Calculated properties

vdW-DF3-opt1 run on ordered CaIn0.5Ga0.5N [P4mm] finished: atomic volume = 16.7 A^3/atom
rigid-ion Morse (force field) run on rutile stannic oxide [P4_2/mnm], under uniaxial strain of +1.6% in the [110] direction finished: atomic volume = 12.1 A^3/atom [measured: unstrained SnO2 (P42/mnm): volume 11.92 Å³/atom (diffraction)]
GGA-PBEsol run on GaAl2P2As [P3m1], under uniaxial strain of +2% in the [11-20] direction finished: atomic volume = 21.4 A^3/atom
HSE run on Ta2WO8 (tantalum tungsten oxide) [Cm], biaxial ε∥ = +1.5%, (001) plane finished: atomic volume = 14.0 A^3/atom
PET-MAD-S 1.6 (machine-learned potential) run on TiNbSi2 (titanium niobium silicide) [C2/m] finished: atomic volume = 15.2 A^3/atom
r²SCAN+rVV10 run on Au-Ag compound Au2Ag3 [R-3m] finished: atomic volume = 17.0 A^3/atom
r²SCAN run on Cs2K2H3Br [Pmmm] finished: atomic volume = 33.7 A^3/atom
LDA run on ordered Ta0.5Nb0.5Ru2Pt [I4/mmm] finished: atomic volume = 14.3 A^3/atom